Q: What does rVV10 give for triclinic C8H12N4 (P-1, no. 2) (at 2 GPa)?
A: The volume per atom is 8 Å^3/atom.
As measured, C8H12N4 (P-1) at ambient pressure has a volume of 9.86 Å³/atom (183 K, diffraction).

Q: What does HSE06+D3(BJ) give for 3R-TaSe2 (at 2 GPa)?
A: The volume per atom is 20 Å^3/atom.
When TaSe2 (P63/mmc) at ambient pressure is measured, the volume is 21.67 Å³/atom (diffraction).

Q: What does PBEsol give for Ta5W4 (I4/mmm)?
A: The volume per atom is 17 Å^3/atom.

Task: estimate the rev-vdW-DF2 result for monoclinic ordered InI0.5Br0.5 (C2/m, no. 12).
Answer: volume per atom 40 Å^3/atom

Task: estimate the PBEsol result for tetragonal CsCuBr2 (P4/nmm, no. 129).
Answer: volume per atom 30 Å^3/atom

Task: estimate the SOGGA result for orthorhombic NiAg8In5 (Amm2, no. 38).
Answer: volume per atom 18 Å^3/atom

Q: What does PET-MAD-S 1.6+D3(BJ) (machine-learned potential) give for orthorhombic C6H9FO4 (P212121, no. 19) (at 4 GPa)?
A: The volume per atom is 7 Å^3/atom.
Experiment gives C6H9FO4 (P212121) at ambient pressure a volume of 8.98 Å³/atom (150 K, diffraction).

Q: What does r²SCAN give for trigonal V6AlSn (P3, no. 143)?
A: The volume per atom is 14 Å^3/atom.

Q: What does r²SCAN give for hexagonal Na3Ba3As2Bi (P-62m, no. 189)?
A: The volume per atom is 32 Å^3/atom.

Q: What does r2SCAN+D4 give for rhombohedral Ga4AlN2Sb3 (R3m, no. 160)?
A: The volume per atom is 21 Å^3/atom.

Q: What does PBEsol give for orthorhombic HfTiCu (Cmmm, no. 65)?
A: The volume per atom is 17 Å^3/atom.

Task: estimate the HSE06 result for Al8As3Sb5 (R3m) (at 2 GPa).
Answer: volume per atom 26 Å^3/atom

Q: What does PBEsol give for tetragonal Rb2GeClBr5 (I4mm, no. 107)?
A: The volume per atom is 31 Å^3/atom.

Task: estimate the PET-OMat-S (machine-learned potential) result for monoclinic Ti2CoAl5 (C2/m, no. 12).
Answer: volume per atom 15 Å^3/atom

Task: estimate the PET-MAD-S 1.6 (machine-learned potential) result for monoclinic Nb2PdS4 (C2/m, no. 12).
Answer: volume per atom 18 Å^3/atom

Q: What does PBEsol give for MnIr2Zn (P4/mmm) (remark: not the ground state)?
A: The volume per atom is 13 Å^3/atom.